Calculated properties

Calculations on a (1 0 0) slab of D022 TiAl3 in I4/mmm, No. 139 (5.7 Å film) with DFT-LDA yield a density of states within about 0.2 eV of the Fermi level of 0.885 states/eV per atom.
Measurements on Mg (P63/mmc) find a mean surface energy of 0.79 J/m². Calculations on a (3 1 1) slab of Mg in Fm-3m, No. 225 (9.5 Å film) with EAM (force field) yield a surface energy of 0.45 J/m².
Calculations on a neutral tin monovacancy in tin lead silicide SnPbSi6 in R3m, No. 160 (32-atom cell, from the pure elements) with MACE-MPA-0 (machine-learned potential) yield a defect formation energy of 0.48 eV.
With LAK, we obtain for a neutral oxygen monovacancy (site 2 of 4) in HfSnGe2O8 in Cmm2, No. 35 (24-atom cell, from the pure elements) (remark: doubtful: it includes the strain energy of another functional's geometry) a defect formation energy of 5.24 eV.
When LiH (Fm-3m) is measured, the shear modulus is 35 GPa (polycrystal, 298 K, 7Li isotope, ultrasound), the Young's modulus is 77.6 GPa (powder, ultrasonic pulse-echo), the C11 is 65.31 GPa (single crystal, 298 K, natural Li isotopes, adiabatic), the C12 is 14.8 GPa (NaCl type, single crystal, 298 K, 7Li isotope, ultrasonic) and the C44 is 45.9 GPa (single crystal, 298 K, 7Li isotope, adiabatic). Calculations on the lithium hydride LiH in Fm-3m, No. 225 with r²SCAN+D4 yield a shear modulus (Hill average) of 45.40 GPa, a Young's modulus (Hill average) of 96.23 GPa, an elastic constant C11 of 85.08 GPa, an elastic constant C12 of 12.12 GPa and an elastic constant C44 of 52.54 GPa.
With HSE06@PBE, we obtain for a freestanding sheet of tin lead oxide SnPb3O4 in I4mm, No. 107 (2 layers) a calculated smallest direct gap of 2.334 eV.
With PBE+D3(BJ), we obtain for the hafnium zirconium titanium sulfide HfZrTiS6 in R3, No. 146 a volume of 20.5 Å³ per atom.
With SevenNet-0 (machine-learned potential), we obtain for a neutral iodine self-interstitial in potassium iodide KI in Fm-3m, No. 225 (32-atom cell, K-rich) a defect formation energy of 3.52 eV.
With PET-MAD-S 1.6 (machine-learned potential), we obtain for a (1 1 0) slab of B2 LuAu in Pm-3m, No. 221 (15.0 Å film) a surface energy of 1.32 J/m².
Calculations on a freestanding sheet of TaSnS2Se2 in Pm, No. 6 (1 layer) with r²SCAN+D3(BJ)-ATM+SOC (remark: doubtful) yield a work function of 5.41 eV.
Calculations on a neutral lithium monovacancy in sodium lithium tantalum oxide NaLiTa2O6 in R3, No. 146 (40-atom cell) with DFT (PBEsol) yield a mean outward shift of the defect site's first shell of neighbours of 0.113 Å and a largest shift of a host atom of 0.146 Å.
With DFT (PBE), we obtain for substitutional boron on the carbon site in lithium carbide LiC in Immm, No. 71 (under -1.5% of biaxial strain in the (100) plane, 1 in 16) a net spin moment of the cell of 1 μB.